First-principles data

Sc<sub>3</sub>CuPt [P2/m] / vdW-DF3-opt2 / cell volume per atom 19.7 Å3/atom
Mg<sub>2</sub>Ti<sub>2</sub>Ir<sub>2</sub>InAl [P-4m2], -1% (001) biaxial strain / r2SCAN / cell volume per atom 15.7 Å3/atom
C<sub>6</sub>H<sub>4</sub>Br<sub>2</sub>O<sub>2</sub>Se [Pc], under an applied pressure of 0.5 GPa / rVV10 / cell volume per atom 13.2 Å3/atom; vs lab value: C6H4Br2O2Se (Pc) at ambient pressure: volume 13.96 Å³/atom (120 K, diffraction)
Ag2SiO3 [P212121], +0.75% biaxial strain in the (001) plane / SevenNet-l3i5 (machine-learned potential) / cell volume per atom 14.1 Å3/atom; vs lab value: unstrained Ag2SiO3 (P212121): volume 13.35 Å³/atom (diffraction)
Ag5Au2 [I4/mmm] / r2SCAN+D3(BJ) / cell volume per atom 16.9 Å3/atom
La2YCu3O6 [C2/m], +1.5% biaxial strain in the (001) plane / SevenNet-l3i5 (machine-learned potential) / cell volume per atom 17.6 Å3/atom
Si<sub>3</sub>GeSn<sub>2</sub> [P3m1], -1% (0001) biaxial strain / PBEsol / cell volume per atom 24.4 Å3/atom
Mg2SnSiAs4 [I-4], +2% biaxial strain in the (100) plane / r2SCAN / cell volume per atom 25.9 Å3/atom
MnCo<sub>2</sub>Fe<sub>9</sub> [P4/mmm] / PET-OMat-S (machine-learned potential) / cell volume per atom 10.7 Å3/atom
YGaCO [P63mc] / PBEsol / cell volume per atom 13.5 Å3/atom
Sc2V3Rh [R-3m] / r2SCAN / cell volume per atom 16.3 Å3/atom
AgAu<sub>3</sub>Al<sub>4</sub>O<sub>8</sub> [R-3m] / r2SCAN+D4 / cell volume per atom 11.0 Å3/atom
Ag<sub>3</sub>Al<sub>5</sub> [Pmmm] / EAM (force field) / cell volume per atom 16.7 Å3/atom
CsCuBr<sub>3</sub> [I4/mmm] / MACE-MPA-0 (machine-learned potential) / cell volume per atom 33.1 Å3/atom; vs lab value: CsCuBr3 (C2221): volume 30.98 Å³/atom (diffraction)
TaMoN<sub>2</sub> [Pmm2] / r2SCAN / cell volume per atom 10.5 Å3/atom
HfNiSi3 [P2/m] / HSE06 / cell volume per atom 14.6 Å3/atom
RuNi<sub>4</sub>Al<sub>5</sub> [P4/mmm], ε_[001] = -0.75%, uniaxial / SevenNet-l3i5 (machine-learned potential) / cell volume per atom 12.4 Å3/atom
IrN<sub>2</sub> [P2<sub>1</sub>/c], ε_[010] = -0.5%, uniaxial / PBEsol / cell volume per atom 9.1 Å3/atom
Mn<sub>5</sub>Si<sub>2</sub>Al [I4/mmm] / r2SCAN / cell volume per atom 11.2 Å3/atom
Mg3PtGa3Ge2 [P-62m] / PBEsol / cell volume per atom 17.5 Å3/atom
RbPbBi [P63mc] / r2SCAN / cell volume per atom 42.7 Å3/atom
Co<sub>6</sub>In<sub>5</sub>Al [Cmmm] / r2SCAN / cell volume per atom 14.5 Å3/atom
W<sub>2</sub>Co<sub>3</sub>Ni<sub>3</sub> [R32], +1.5% (0001) biaxial strain / EAM (force field) / cell volume per atom 12.8 Å3/atom
Ni<sub>2</sub>BrCl<sub>3</sub> [P-1], P-1-ordered, unlike-pair fraction 50% / rVV10 (remark: doubtful: it relaxed to a cell whose proportions differ from the given one's by over 8%) / cell volume per atom 21.6 Å3/atom
SrMg<sub>2</sub>Pt<sub>4</sub>Si<sub>4</sub> [I-42m], under an applied pressure of 5 GPa / PBEsol / cell volume per atom 17.6 Å3/atom
CHF3 [P63], at 3 GPa / optPBE-vdW / cell volume per atom 9.9 Å3/atom
NbPdSi [Pnma], -1% uniaxial strain along [100] / r2SCAN / cell volume per atom 15.0 Å3/atom
Hf<sub>4</sub>CoP [P4/mcc] / PBEsol / cell volume per atom 17.5 Å3/atom
Bi<sub>2</sub>S<sub>3</sub> [P2<sub>1</sub>/m] / PBEsol / cell volume per atom 28.0 Å3/atom; vs lab value: Bi2S3 (Pnma): volume 25.35 Å³/atom (diffraction)
Mg<sub>4</sub>Ir<sub>8</sub>Al<sub>3</sub>Si [Pm-3m] / PBEsol / cell volume per atom 13.7 Å3/atom
Ta2VO6 [P42/mnm], +1% biaxial strain in the (100) plane / PBEsol (remark: not the ground state) / cell volume per atom 11.4 Å3/atom; vs lab value: unstrained Ta2VO6 (P42/mnm): volume 11.05 Å³/atom (diffraction)
AgVO<sub>3</sub> [R-3] / PET-OMat-S (machine-learned potential) / cell volume per atom 12.5 Å3/atom; vs lab value: AgVO3 (C2/c): volume 14.08 Å³/atom (diffraction)